gamma-CuI (F-43m) was studied in PBE+D3, where its bulk modulus equals 47 GPa. Experiment gives it a bulk modulus of 35.5 GPa.

rutile SnO2 (at the r²SCAN equilibrium geometry) was studied in r2SCAN with independent particles and G0W0's gap, where its clamped-ion dielectric permittivity ε(∞) equals 3.63. As measured, it has an electronic permittivity of 4.05 (average over crystal directions).

CuAl2-type Zr2Ni was studied in BLYP, where its bulk modulus equals 111 GPa. Experiment gives it a bulk modulus of 119 GPa (CuAl2 (C16) type, extrapolated to 0 K).

Within r2SCAN+rVV10, Ti4Ni2O (Fd-3m) is found to have a site-resolved spin magnetic moment of Ti of 0.40 μB and a site-resolved spin magnetic moment of Ni of 0.36 μB.